Simulation summary

r2SCAN predicts that Mo2AlGe3 [C2] has a V/N of 15.0 Å³ per atom. a learned potential, on a structure that the potential relaxed and DFT didn't predicts that Ru2BeSi [Fm-3m] has a MLIP-relaxed volume (no DFT relaxation) of 11.42 Å³ per atom, a formation energy from a machine-learning potential on its own relaxed structure without DFT relaxation of -0.531 eV per atom and a MLP-predicted formation energy with respect to competing phases for a structure relaxed by the MLP only, without DFT of -11 meV atom⁻¹. Boltzmann equation in r²SCAN+rVV10, with In's mass set to 10 predicts that InGa7Se11 [P1] (temperature: 300, mass of: In, mass: 10.0) has a relative coherence contribution to the lattice thermal conductivity at room temperature (BTE, r2SCAN, one element's mass changed) of 6.00 %, a four-phonon contribution to the total scattering rate of heat-carrying phonons at room temperature with one element's mass modified (BTE, r2SCAN) of 10.0 %, a κ-weighted median phonon MFP at room temperature with mass substitution on one element (Boltzmann transport, r2SCAN meta-GGA) of 68.4 nm, an a-axis lattice thermal conductivity κ_lat at room temperature with mass substitution on one element (r2SCAN, phonon BTE) of 2.77 W/(m·K), a b-axis lattice thermal conductivity at room temperature (BTE, r2SCAN) with the atomic mass of one element changed of 2.34 W/(m·K) and a lattice thermal conductivity along the c axis at room temperature (BTE, r2SCAN, one element's mass modified) of 2.58 W/(m·K). the Boltzmann equation for a metal (on r²SCAN's electron-phonon coupling, with PBEsol's spin-orbit correction) predicts that Li2PdSn [F-43m] (spin-orbit: if heavy) has a phonon-limited electrical resistivity at room temperature of 8.51 μΩ·cm, an electrical resistivity due to phonon scattering at room temperature in the direction of highest conductivity (r²SCAN plus any spin-orbit coupling correction) of 8.51 μΩ·cm, a resistivity anisotropy ρ_max/ρ_min (r2SCAN, with any spin-orbit correction) of 1.00, an electronic mean free path ℓ at room temperature from r²SCAN, with any spin–orbit coupling correction included of 11.3 nm, a Drude momentum relaxation time of electrons at room temperature in r2SCAN, with any spin-orbit coupling correction included of 10.9 fs and a r2SCAN resistivity of a square wire of width 8 nm at room temperature, including any spin-orbit correction of 19.9 μΩ·cm. r²SCAN+rVV10 predicts that NaYSnTe3 [Imm2] has a magnetic moment per atom of 0.00 μ_B/atom. r²SCAN+rVV10 predicts that CaTiCl6 [R-3] has a magnetic moment per atom of 0.00 μ_B/atom. r2SCAN predicts that Ba3SrZr4O12 [P4_2/nmc] has a heat of formation of -3.59 eV per atom. perturbation theory (r²SCAN+U) gives AgCu3O2 [R-3m] (temperature: 600, bands: hse06, carriers: holes, doping: 19) a high-frequency dielectric constant used as input to AMSET of 6.9. r2SCAN predicts that TcIrSi3 [P-4c2] has a κ_L along the highest-κ direction at room temperature (r2SCAN, BTE) of 4.99 W/(m·K). HSE06, intrinsic part, bands filled at 300 K gives PtInSb [F-43m] a spin Hall conductivity σ_SH from the HSE06 hybrid functional of 562 ħ/e S/cm and a HSE06 spin Hall conductivity with spin polarization parallel to the spin current of 0 ħ/e S/cm. r²SCAN's bands fitted to HSE06's (with spin-orbit coupling) predicts that GaAlSb2 [R3m] has a band gap used in the calculation (HSE06 with spin-orbit coupling) of 0.98 eV. r²SCAN+rVV10 predicts that Cu2In2TeS3 [C2] has a heat of formation of -0.54 eV per atom. r2SCAN gives PdAu3Be4 [R3] a bulk resistivity at room temperature of 18.0 μΩ·cm. r²SCAN, from the optical spectrum predicts that TaW3 [Fm-3m] has an intraband plasma frequency of 7.05 eV. r²SCAN+U gives V2WO8 [P2_12_12_1] a magnetic moment per atom of 0.00 μ_B/atom. r²SCAN+rVV10 gives CsSbAs [I-4] a calculated band-gap energy of 1.27 eV. r2SCAN predicts that KBiTi2O6 [I4mm] has a V/N of 13.0 Å³ per atom. r²SCAN+rVV10 gives trechmannite (AgAsS2) a heat of formation of -0.18 eV per atom. r2SCAN predicts that Li16Cu32GaGe3Si12 [I4mm] has an intermediate-to-maximum principal plasma frequency ratio of 0.96, a solar absorptivity of a planar surface of 33 %, a visible light transmittance of a film 10 nm thick of 53 %, a quasi-static Q_LSPR (−ε_1/ε_2) at 633 nm of 0.77, an optical reflectance for 633 nm light of 54 % and a polarised reflectance contrast ΔR at 633 nm of 2 points. r2SCAN gives a Cs2W6Br3Cl11(0001) slab [P31c] a surface energy σ of 0.13 J m-2. LDA predicts that Sc3NiC4 [Immm] has a magnetic moment per atom of 0.00 μ_B/atom. r2SCAN gives NbCu2 [P6/mmm] (no spin) a theoretical density of 9.02 g/cm^3, a cohesive energy (E_coh) of 4.76 eV per atom and an electronic density of states at the Fermi level N(E_F) of 0.254 per eV per atom. HSE06 gives rutile germanium dioxide (temperature: 300) a c-axis κ_l at room temperature obtained by solving the BTE at the HSE06 level of 62.85 W/(m·K). As measured, GeO2 (P42/mnm) has a thermal conductivity of 52.9 W/(m K) (film, 1100 nm, along c, 300 K, time-domain thermoreflectance). r²SCAN+rVV10 gives LiBO2 [Pnma] a heat of formation of -2.56 eV per atom. Measurements on LiBO2 (P21/c) find a formation enthalpy of -246.7 kcal/mol (298 K). r2SCAN predicts that a Rb2Pt3S4(001) slab [Fmmm] has an ionization potential (IP) of 3.57 eV. r2SCAN gives CaSc2O3 [Immm] a theoretical density of 4.20 g/cm^3, an energy relative to the most stable decomposition products of 128 meV atom⁻¹, a cohesive energy (E_coh) of 6.21 eV per atom and an electronic density of states at the Fermi level N(E_F) of 0.33 per eV per atom. r2SCAN predicts that Zn16SnP12 [C2/c] has a theoretical density of 4.63 g/cm^3, an energy relative to the most stable decomposition products of 31 meV atom⁻¹ and a cohesive energy (E_coh) of 2.57 eV per atom. r2SCAN predicts that the (111) surface of MgAs4 [P21/c] has a surface energy σ of 0.58 J m-2. r²SCAN+rVV10 predicts that gallium(III) telluride (Ga2Te3) [Imm2] has a shear elastic modulus of 19 GPa and a Young's modulus (Y) of 47 GPa. r²SCAN+U predicts that Cu5MgO8 [I-4m2] has a magnetic moment per atom of 0.00 μ_B/atom. r2SCAN gives FeNiB2 [Amm2] a shear elastic modulus of 155 GPa and a Young's modulus (Y) of 388 GPa. HSE06+D3 predicts that SbOCl2 [Cm] has a V/N of 22.3 Å³ per atom.